{"formula": "Sc2Ni2N3I3", "sg": "P-6m2, No. 187", "xc": "PET-OMat-S (machine-learned potential)", "remark": "without LO-TO splitting", "top zone-centre optical mode [cm-1]": 423}
{"formula": "TiSn3S7Se", "sg": "P3m1, No. 156", "xc": "PET-OMat-S+D3(BJ) (machine-learned potential)", "remark": "without LO-TO splitting", "top zone-centre optical mode [cm-1]": 365}
{"formula": "GeSb2Se2Te2", "case": "freestanding sheet, uniaxial Δa/a_0 = -1.5%, with a the shortest lattice vector", "xc": "rVV10", "remark": "without LO-TO splitting", "top zone-centre optical mode [cm-1]": 189}
{"formula": "PbIn2ZrO6", "sg": "R32, No. 155", "xc": "SevenNet-l3i5+D3(BJ) (machine-learned potential)", "remark": "without LO-TO splitting", "top zone-centre optical mode [cm-1]": 653}
{"formula": "beryllium oxide (BeO)", "sg": "P4_2/mnm, No. 136", "case": "-2% biaxial strain parallel to (001)", "xc": "DFT-PBEsol", "remark": "without LO-TO splitting", "top zone-centre optical mode [cm-1]": 975, "experiment": "unstrained BeO (bromellite, P63mc): highest zone-centre phonon = 1097 cm⁻¹ (Raman)"}
{"formula": "K2ClI", "sg": "R-3m, No. 166", "xc": "DFT (LDA)", "remark": "without LO-TO splitting", "top zone-centre optical mode [cm-1]": 151}
{"formula": "MnCoNi", "sg": "I4mm", "xc": "SevenNet-l3i5 (machine-learned potential)", "remark": "not the ground state; without LO-TO splitting", "top zone-centre optical mode [cm-1]": 294}
{"formula": "antifluorite magnesium plumbide", "case": "+0.75% biaxial strain parallel to (001)", "xc": "DFT-PBE", "remark": "without LO-TO splitting", "top zone-centre optical mode [cm-1]": 195}
{"formula": "α-CsPbI3", "sg": "Pm-3m", "case": "at 1 GPa", "xc": "DFT-PBEsol", "remark": "without LO-TO splitting", "top zone-centre optical mode [cm-1]": 97}
{"formula": "orthorhombic indium monosulfide", "case": "at 3 GPa", "xc": "DFT-PBEsol", "remark": "without LO-TO splitting", "top zone-centre optical mode [cm-1]": 315, "experiment": "InS (Pnnm) at ambient pressure: highest zone-centre phonon = 317.6 cm⁻¹ (single crystal, 300 K, Raman scattering)"}
{"formula": "tantalum pentoxide (Ta2O5)", "sg": "Cmmm, No. 65", "case": "-1.6% biaxial strain parallel to (001)", "xc": "DFT-PBEsol", "remark": "without LO-TO splitting", "top zone-centre optical mode [cm-1]": 922}
{"formula": "In2B3P5", "sg": "Imm2", "xc": "PET-OMAD-S (machine-learned potential)", "remark": "without LO-TO splitting", "top zone-centre optical mode [cm-1]": 686}
{"formula": "Pb3ZrSn2O9", "sg": "Pmm2, No. 25", "xc": "SevenNet-l3i5 (machine-learned potential)", "remark": "without LO-TO splitting", "top zone-centre optical mode [cm-1]": 669}
{"formula": "Fe3CoPt8", "sg": "P2/m", "xc": "PET-OMat-S (machine-learned potential)", "remark": "not the ground state; without LO-TO splitting", "top zone-centre optical mode [cm-1]": 218}
{"formula": "antifluorite lithium telluride", "sg": "Fm-3m, No. 225", "case": "uniaxial [001] strain of -4.5%", "xc": "DFT-PBEsol", "remark": "without LO-TO splitting", "top zone-centre optical mode [cm-1]": 339}
{"formula": "GeSi3", "sg": "R3m, No. 160", "case": "+2% biaxial strain parallel to (0001)", "xc": "DFT (LDA)", "remark": "without LO-TO splitting", "top zone-centre optical mode [cm-1]": 485, "experiment": "Si0.75Ge0.25 (diamond-type random alloy, Fd-3m): highest zone-centre phonon = 502 cm⁻¹ (film, 300 K, Raman scattering)"}
{"formula": "B1 aluminum nitride", "case": "-1.6% biaxial strain parallel to (111)", "xc": "PBE+D4", "remark": "without LO-TO splitting", "top zone-centre optical mode [cm-1]": 515, "experiment": "AlN (F-43m): highest zone-centre phonon = 646 cm⁻¹ (film, infrared spectroscopic ellipsometry)"}
{"formula": "Sr2YSbO6", "sg": "I4/m, No. 87", "xc": "MACE-MPA-0 (machine-learned potential)", "remark": "without LO-TO splitting", "top zone-centre optical mode [cm-1]": 730}
{"formula": "Hg2SeTe", "sg": "R3m, No. 160", "xc": "PBE+D3", "remark": "without LO-TO splitting", "top zone-centre optical mode [cm-1]": 161}
{"formula": "ZrTiSe4", "case": "freestanding sheet", "xc": "GFN1-xTB (tight binding)", "remark": "without LO-TO splitting", "top zone-centre optical mode [cm-1]": 240}
{"formula": "YSc3GaN5", "sg": "R3m, No. 160", "xc": "PET-OMat-S (machine-learned potential)", "remark": "without LO-TO splitting", "top zone-centre optical mode [cm-1]": 634}
{"formula": "PdIrGe", "sg": "P63/mmc", "xc": "MACE-MPA-0 (machine-learned potential)", "remark": "without LO-TO splitting", "top zone-centre optical mode [cm-1]": 239}
{"formula": "rutile SnO2", "sg": "P42/mnm", "case": "+1.5% uniaxial strain along [100], other dimensions held", "xc": "SevenNet-l3i5 (machine-learned potential)", "remark": "without LO-TO splitting", "top zone-centre optical mode [cm-1]": 706, "experiment": "unstrained SnO2 (rutile, P42/mnm): highest zone-centre phonon = 782 cm⁻¹ (single crystal, B2g, Raman active)"}
{"formula": "Hg5Se2Te3", "sg": "Cm", "xc": "MACE-MPA-0+D3(BJ) (machine-learned potential)", "remark": "without LO-TO splitting", "top zone-centre optical mode [cm-1]": 154}
{"formula": "Ge7C", "sg": "P3m1", "xc": "SevenNet-0 (machine-learned potential)", "remark": "doubtful: it relaxed to a cell whose proportions differ from the given one's by over 8%; without LO-TO splitting", "top zone-centre optical mode [cm-1]": 537}
{"formula": "LaOCl", "sg": "P4/nmm", "xc": "DFT-PBEsol", "remark": "without LO-TO splitting", "top zone-centre optical mode [cm-1]": 461}
{"formula": "CaGe", "sg": "Cmcm", "xc": "DFT (LDA)", "remark": "without LO-TO splitting", "top zone-centre optical mode [cm-1]": 230}
{"formula": "HgS", "sg": "P3221", "xc": "DFT-PBE", "remark": "without LO-TO splitting", "top zone-centre optical mode [cm-1]": 339, "experiment": "highest zone-centre phonon = 342 cm⁻¹ (Raman and infrared spectroscopy)"}
{"formula": "Ge2SeTe", "sg": "P4/mmm, No. 123", "case": "at 2 GPa", "xc": "AM05", "remark": "without LO-TO splitting", "top zone-centre optical mode [cm-1]": 114}
{"formula": "CdZnS2", "sg": "P3m1", "case": "+1% uniaxial strain along [0001]", "xc": "DFT-PBEsol", "remark": "without LO-TO splitting", "top zone-centre optical mode [cm-1]": 321}
{"formula": "molybdenum ditelluride (MoTe2)", "case": "freestanding sheet", "xc": "RPBE", "remark": "without LO-TO splitting", "top zone-centre optical mode [cm-1]": 268}
{"formula": "ScBN2", "sg": "P3m1, No. 156", "case": "fixed AlBN2 cell", "xc": "DFT-PBE", "remark": "without LO-TO splitting", "top zone-centre optical mode [cm-1]": 1243}